BaSe3 in P-421m, at 1.5 GPa by mTASK -> calculated band gap 2.01 eV; vs observed: BaSe3 (P-421m) at ambient pressure: band gap = 1.6 eV (powder, optical absorption edge)
ScZn2NO2 in Cmc21, on the lattice of Zn2GaNO2 by PBE0 -> calculated band gap 4.51 eV
ZnCu2Ir in I4/mmm, on the lattice of IrRh2Zn by LAK -> calculated band gap 0.00 eV
beta-RbSiH3 by DFT-HSE06 -> calculated band gap 2.85 eV
SnSe2 in R-3m by r²SCAN+rVV10 -> calculated band gap 0.55 eV; vs observed: SnSe2 (P-3m1): band gap = 1.0 eV
ordered In0.25Ga0.75P0.5As0.5 in R3m by DFT-r2SCAN -> calculated band gap 0.63 eV
SbAsTe3 in Cm by M05-2X -> calculated band gap 2.32 eV
GeSi2 in P-3m1, at 1.5 GPa by vdW-DF3-opt2 -> calculated band gap 0.51 eV
AlHf4AsN2 in P-6m2 by DFT-HSE06 -> calculated band gap 0.00 eV
HfRuIrAl in F-43m by r²SCAN+rVV10 -> calculated band gap 0.19 eV
Zn3LiTlO4 in Cm by DD-r²SCANH+SOC -> calculated band gap 3.48 eV
AuO2F6 in P-1, at 2 GPa by r²SCAN+D3(BJ)-ATM -> calculated band gap 0.70 eV
Ga2Se2Te in R-3m by MGGAC -> calculated band gap 0.00 eV
MoTaV2Si4 in Pmm2 by DFT-HSE06 -> calculated band gap 0.00 eV
GaPt2Ti in P63/mmc by DFT-r2SCAN -> calculated band gap 0.00 eV
SnWSSe3 in P3m1 by rev-vdW-DF2 -> calculated band gap 0.00 eV
Ti5Mg in P-6m2, at 5 GPa by DFT-r2SCAN -> calculated band gap 0.00 eV
Fe2Al3 in P-3m1 by PBEsol+SOC (remark: not the ground state) -> calculated band gap 0.00 eV
ordered Cs0.5K1.5S in P-4m2 by B1WC -> calculated band gap 3.00 eV
WReSe2Te2 in P3m1 by MS-PBEl -> calculated band gap 0.00 eV
InGa2Ca2 in Immm by WC -> calculated band gap 0.00 eV
Al4NAsSb2 in R3m by DFT-HSE06 -> calculated band gap 0.00 eV
HfGe2 in Cmcm, -4.5% biaxial strain in the (010) plane, other dimensions held by vdW-DF3-opt1 -> calculated band gap 0.00 eV; vs observed: unstrained HfGe2 (Cmcm): band gap = 0 eV (a metal, no gap)
Si2Ge3C in Imm2, at 5 GPa by MS-B86bl -> calculated band gap 0.00 eV